1. AgCl in F-43m, no spin: DFT-r2SCAN cell volume per atom 27 Å³/atom [measured: AgCl (Fm-3m): volume = 21.33 Å³/atom (diffraction)]
2. HfTi3Ir4Sn4 in P-43m: DFT-r2SCAN volumetric mass density 10.84 g/cm3, decomposition energy (negative if stable) 51 meV atom⁻¹, cohesive energy 5.85 eV/atom, DOS at E$_F$ 1.04 per eV per atom
3. WNi4 in I4/m: DFT-r2SCAN rigidity modulus 106 GPa, Young's modulus of elasticity 279 GPa [measured: WNi4 (alloy, Fm-3m): Young's modulus = 253 GPa (film, nanoindentation)]
4. Y3Te4 in R-3m: vdW-DF-cx cell volume per atom 32 Å³/atom
5. Sr2ZnTaO6 in I4/m: r2SCAN+rVV10 cell volume per atom 12 Å³/atom
6. RuTl4F6 in R-3c: DFT-r2SCAN magnetization M 0.0 Bohr magnetons per atom
7. Ag2AuRhS4 in P2/m, temperature: 300: Boltzmann equation in PET-MAD, on a structure that the potential relaxed and DFT didn't off-diagonal share of the lattice thermal conductivity at 300 K in an MLIP-based BTE calculation 1.46 %, relative weight of the four-phonon channel in the scattering of phonons that carry heat, from MLIP-based Boltzmann transport at 300 K 15.6 %, phonon mean free path at which the normalized cumulative κ$_L$ reaches 0.5 (BTE with an MLFF, T = 300 K) 22.2 nm, a-axis lattice thermal conductivity at 300 K (BTE, machine-learned potential) 5.48 W m-1 K-1, lattice thermal conductivity κ$_b$ at 300 K from BTE calculations with an ML potential 9.13 W m-1 K-1, κ$_L$,c(300 K) from MLIP + phonon BTE 3.47 W m-1 K-1
8. tetragonal Ta$_2$MnB$_2$ in P4/mbm: DFT-r2SCAN volumetric mass density 13.01 g/cm3, decomposition energy (negative if stable) 10 meV atom⁻¹, cohesive energy 7.00 eV/atom, DOS at E$_F$ 0.41 per eV per atom
9. monoclinic KBaBiWO$_6$ in P2$_1$/m: DFT-r2SCAN magnetization M 0.0 Bohr magnetons per atom
10. Bi2ThO4F2 in C2/c, wavelength: 248, thickness: 2000, diameter: 80, bias: 5, gap: HSE06, bands: semilocal: HSE06, with r2SCAN's spin-orbit correction calculated band gap energy E$_g$ of the photodiode material 3.95 eV
11. hexagonal YNb$_3$O$_6$ in P6$_3$22: DFT-HSE06 calculated minimum direct band gap 2.22 eV, calculated E$_{gap}$ with SO coupling 2.17 eV, volumetric mass density 6.11 g/cm3, decomposition energy (negative if stable) -46 meV atom⁻¹
12. rhombohedral SrSn$_2$Sb$_2$ in R-3m: r2SCAN+rVV10 cell volume per atom 32 Å³/atom
13. tetragonal YF$_2$ in I4/mmm: DFT-r2SCAN E$_{form}$ -3.6 eV/atom
14. hexagonal Hf$_3$BeB$_4$C in P-6m2: DFT-r2SCAN cell volume per atom 10 Å³/atom
15. monoclinic Hf$_3$V$_4$O$_{16}$ in C2, spin-restricted: r2SCAN+U cell volume per atom 11 Å³/atom
16. triclinic WMoO$_6$ in P-1: r2SCAN+U low-frequency dielectric constant 29